Calculated properties

With DFT-LDA, we obtain for ReSeTe [P63mc] (in the WSeTe lattice) an electronic DOS in a window of about ±0.2 eV centered on the Fermi energy of 0.947 states/eV per atom.
With revPBE, we obtain for WHfTe8 [P422] an electronic DOS in a window of about ±0.2 eV centered on the Fermi energy of 0.301 states/eV per atom.
Calculations on In3YSi2 [P6/mmm] with DFT (PBEsol) yield an electronic DOS in a window of about ±0.2 eV centered on the Fermi energy of 0.588 states/eV per atom.
Calculations on InPdAu2 [P3m1] with DFT (PBE) yield an electronic DOS in a window of about ±0.2 eV centered on the Fermi energy of 0.357 states/eV per atom.
Calculations on D022 Ga3Ta with DFT (PBE) yield an electronic DOS in a window of about ±0.2 eV centered on the Fermi energy of 0.210 states/eV per atom, a c-axis Drude plasma frequency of 2.685 eV, a (ρλ)_avg over directions of 35.08 10⁻¹⁶ Ω m², a basal-plane resistivity scaling figure of merit (ρ_0λ) of 37.43 10⁻¹⁶ Ω m² and a ρ_0 × λ (∥ c) of 31.17 10⁻¹⁶ Ω m².
Calculations on NiAs-type ScTe [P63/mmc] (+1% biaxial strain in the (0001) plane) with AM05 yield an electronic DOS in a window of about ±0.2 eV centered on the Fermi energy of 0.756 states/eV per atom, a strain energy of 1.098 meV/atom and a half-trace of the in-plane stress tensor (compression negative) of 0.649 GPa.
Calculations on hexagonal VB2 with BLYP yield an electronic DOS in a window of about ±0.2 eV centered on the Fermi energy of 0.458 states/eV per atom and a ⟨v_F⟩ of 4.456 10⁵ m/s.
With optB88-vdW, we obtain for MoReS3Se [P3m1] (-0.5% biaxial strain in the (0001) plane) an electronic DOS in a window of about ±0.2 eV centered on the Fermi energy of 0.391 states/eV per atom.
With DFT (PBEsol), we obtain for Hg2Pb2SeTe3 [Pm] (in the Cd2Hg2SeTe3 lattice) (remark: doubtful) an electronic DOS in a window of about ±0.2 eV centered on the Fermi energy of 0.073 states/eV per atom.
Calculations on Ge2SbGaTe5 [P3m1] with LAK yield an electronic DOS in a window of about ±0.2 eV centered on the Fermi energy of 0.253 states/eV per atom.
Experimentally, ZrN (Fm-3m) has a shear modulus of 160 GPa, a Young's modulus of 500 GPa (cubic), a C11 of 471 GPa (rock salt) and a C12 of 88 GPa (295 K, neutron scattering). With DFT (PBE), we obtain for rock-salt ZrN [Fm-3m] an electronic DOS in a window of about ±0.2 eV centered on the Fermi energy of 0.332 states/eV per atom, a ⟨v_F⟩ of 10.19 10⁵ m/s, an isotropic shear modulus μ (Hill approximation) of 151.6 GPa, a Young's modulus (Voigt–Reuss–Hill average) of 378.9 GPa, an elastic modulus C11 of 533.0 GPa and an elastic modulus C12 of 112.2 GPa.
With AM05, we obtain for Co2Ru [P-3m1] an electronic DOS in a window of about ±0.2 eV centered on the Fermi energy of 1.495 states/eV per atom, a ⟨v_F⟩ of 3.113 10⁵ m/s, a spin polarization around the Fermi energy of -26.72 % and a maximum spin magnetic moment on a single atom of 1.499 μ_B.
Calculations on A15 AuV3 [Pm-3n] with vdW-DF-cx yield an electronic DOS in a window of about ±0.2 eV centered on the Fermi energy of 1.772 states/eV per atom.
Calculations on LaCuPS [P4/nmm] with WC yield an electronic DOS in a window of about ±0.2 eV centered on the Fermi energy of 0.226 states/eV per atom.
Calculations on Ag2Lu [I4/mmm] with r2SCAN meta-GGA yield an electronic DOS in a window of about ±0.2 eV centered on the Fermi energy of 0.349 states/eV per atom and a ⟨v_F⟩ of 6.740 10⁵ m/s.
Calculations on Al2Ga [I4/mmm] (at 4 GPa) with r2SCAN meta-GGA yield an electronic DOS in a window of about ±0.2 eV centered on the Fermi energy of 0.304 states/eV per atom and a ⟨v_F⟩ of 13.83 10⁵ m/s.
With DFT (PBE), we obtain for Ti2NbAl5 [Pmm2] (-2% biaxial strain in the (100) plane) an electronic DOS in a window of about ±0.2 eV centered on the Fermi energy of 0.478 states/eV per atom, a strain energy of 8.467 meV/atom and a half-trace of the in-plane stress tensor (compression negative) of -4.140 GPa.
With r2SCAN meta-GGA, we obtain for a sheet of MoVS4 an electronic DOS in a window of about ±0.2 eV centered on the Fermi energy of 0.483 states/eV per atom.
Calculations on Al2CdCSi [P3m1] (at 3 GPa) with r2SCAN meta-GGA yield an electronic DOS in a window of about ±0.2 eV centered on the Fermi energy of 0.318 states/eV per atom.
With DFT-LDA, we obtain for Ca2SnSb [Amm2] an electronic DOS in a window of about ±0.2 eV centered on the Fermi energy of 0.551 states/eV per atom and a ⟨v_F⟩ of 4.859 10⁵ m/s.
Calculations on CoIrRuW [Pmmm] (in the NbRuIrCo lattice) with r2SCAN meta-GGA yield an electronic DOS in a window of about ±0.2 eV centered on the Fermi energy of 0.469 states/eV per atom, a ⟨v_F⟩ of 4.954 10⁵ m/s and a maximum spin magnetic moment on a single atom of 0.000 μ_B.
With PBE+SOC, we obtain for AuNiPdSn [P3m1] (+2.4% biaxial strain in the (11-20) plane) an electronic DOS in a window of about ±0.2 eV centered on the Fermi energy of 0.513 states/eV per atom and a ⟨v_F⟩ of 4.450 10⁵ m/s.
With DFT (PBE), we obtain for VTaSe5 [I4mm] an electronic DOS in a window of about ±0.2 eV centered on the Fermi energy of 0.568 states/eV per atom, a spin polarization around the Fermi energy of 37.46 % and a maximum spin magnetic moment on a single atom of 0.933 μ_B.
With DFT (PBEsol), we obtain for MnFe2Si [Fm-3m] (+2% uniaxial strain along [111], other dimensions held) an electronic DOS in a window of about ±0.2 eV centered on the Fermi energy of 1.003 states/eV per atom, a ⟨v_F⟩ of 1.323 10⁵ m/s, a spin polarization around the Fermi energy of 97.83 %, a maximum spin magnetic moment on a single atom of 2.440 μ_B, a strain energy of 6.305 meV/atom and a uniaxial tensile stress (negative in compression) of 9.302 GPa.
With r2SCAN meta-GGA, we obtain for TiVMoSi6 [P2] an electronic DOS in a window of about ±0.2 eV centered on the Fermi energy of 0.360 states/eV per atom.
With r2SCAN meta-GGA, we obtain for AlV3 [Pm-3n] an electronic DOS in a window of about ±0.2 eV centered on the Fermi energy of 1.804 states/eV per atom.
Calculations on TaTiSi4 [F222] (+2% (010) biaxial strain, out-of-plane dimension fixed) with r2SCAN meta-GGA yield an electronic DOS in a window of about ±0.2 eV centered on the Fermi energy of 0.259 states/eV per atom and a half-trace of the in-plane stress tensor (compression negative) of 9.343 GPa.
With DFT (PBEsol), we obtain for TaZrSi4 [F222] ([001] axis strained uniaxially by +3%) an electronic DOS in a window of about ±0.2 eV centered on the Fermi energy of 0.254 states/eV per atom, a strain energy of 14.89 meV/atom and a uniaxial tensile stress (negative in compression) of 10.27 GPa.
Calculations on Ti2Pb2P3Cl3 [P-6m2] (at 1.5 GPa) with DFT (PBEsol) yield an electronic DOS in a window of about ±0.2 eV centered on the Fermi energy of 0.400 states/eV per atom.
Calculations on NbCsSe3 [Pm-3m] with AM05 yield an electronic DOS in a window of about ±0.2 eV centered on the Fermi energy of 0.477 states/eV per atom.
With DFT (PBE), we obtain for LiInO [P4/mmm] ((110) biaxial strain, ε = +1.6%) an electronic DOS in a window of about ±0.2 eV centered on the Fermi energy of 0.144 states/eV per atom.
Calculations on Nb2TiHfC2N2 [P3m1] (+2% strain along [11-20], no Poisson relaxation) with MS2 yield an electronic DOS in a window of about ±0.2 eV centered on the Fermi energy of 0.215 states/eV per atom.